| crystal | symmetry | case | method | remark | result | experiment |
|---|---|---|---|---|---|---|
| BaO(100) (Fm-3m) on top of CaTiO3(010) (Pnma) | - | - | r2SCAN+rVV10 | - | work of separation 2.61 J m-2; minimum interfacial distance 2.02 Å; interface dipole potential step ΔV -3.23 eV | - |
| Th3N4(0001) (R-3m)/HgCdO2(11-1) (C2/m) heterojunction | - | - | r2SCAN+rVV10 with HSE06 band edges | - | VBO (film relative to the substrate) 1.43 eV; CBO (film relative to the substrate) 1.81 eV | - |
| LiCoO2(0001) (R-3m) on top of SiO2(10-10) (P3_221) | - | - | r2SCAN+rVV10 | - | minimum interfacial distance 1.70 Å; interface dipole potential step ΔV -5.68 eV | - |
| β-In0.25Ga1.75O3/β-Al0.75In0.5Ga0.75O3 on β-Al0.75In0.5Ga0.75O3(−201) | - | - | a dielectric-dependent hybrid + SOC | - | CBO (second layer relative to the first layer) 0.320 eV; calculated band gap Eg of the first layer 4.75 eV; calculated band gap Eg of the second layer 4.96 eV | - |
| tetragonal calcium tungstate(001) surface | - | - | DFT (r2SCAN) | - | specific surface energy 0.6 J m-2 | - |
| Fm-3m Al(110) on I-42d CdSiAs2(110), fit 2 | - | - | r2SCAN+rVV10 with HSE06 band edges | this method failed a lab check: a barrier's change between two metals on one substrate | Schottky barrier Φn 0.670 eV; Schottky barrier Φp 0.784 eV | - |
| HfMo2(111) (Fd-3m) on top of AlTi4N3(0001) (P6_3/mmc) | - | - | r2SCAN+rVV10 | - | work of separation 5.84 J m-2; minimum interfacial distance 2.79 Å; Φ(film) − Φ(substrate) 0.0681 eV | - |
| Pm-3m ZrRh3(111) on P63/mmc La(0001) | - | - | r2SCAN+rVV10 | - | work of separation 3.71 J m-2; minimum interfacial distance 2.45 Å; Φ(film) − Φ(substrate) 1.03 eV | - |
| ZrIr3(110) (Pm-3m) on top of AgIn5Se8(001) (P-42m) | - | - | r2SCAN+rVV10 | this method failed a lab check: work of separation | work of separation 2.37 J m-2 | - |
| CdZnTe2(100) (P-4m2) [zincblende (110)]/LaGaO3(001) (Pnma) heterojunction | - | - | r2SCAN+rVV10 with HSE06 band edges | - | VBO (film relative to the substrate) 2.81 eV; CBO (film relative to the substrate) -1.17 eV | - |
| BaNb7O9(001) (P4/mmm) on top of BiCuS2(001) (Pnma) | - | - | r2SCAN+rVV10 | - | minimum interfacial distance 2.57 Å; interface dipole potential step ΔV -1.76 eV | - |
| SeO2(100) (P4_2/mbc) on top of SrCl2(111) (Fm-3m) | - | - | r2SCAN+rVV10 | - | work of separation 0.511 J m-2; minimum interfacial distance 2.78 Å; interface dipole potential step ΔV 0.505 eV | - |
| Sc6Sn2O | Fm-3m | partner: Mg(0001) | DFT (r2SCAN) | - | r2SCAN work of adhesion to Mg(0001) 1.60 J m-2; ratio of work of adhesion to work of cohesion for the interface with Mg(0001) (DFT-r2SCAN) 1.311 | - |
| hexagonal Pd2Si (palladium silicide) | P-62m, hexagonal | - | DFT (r2SCAN) | - | volume per atom 14 Å³/atom | volume 13.94 Å³/atom (diffraction) |
| CsBr(110) (Pm-3m)/TiS2(0001) (P-3m1) heterojunction | - | - | r2SCAN+rVV10 with HSE06 band edges | - | VBO (film relative to the substrate) -0.371 eV; CBO (film relative to the substrate) 4.58 eV | - |
| BAsO4(100) (I-4) covered by Cu(111) (Fm-3m) | - | - | r2SCAN+rVV10 with HSE06 band edges | this method failed a lab check: a barrier's change between two metals on one substrate | Schottky barrier Φn 1.57 eV; Schottky barrier Φp 5.18 eV | - |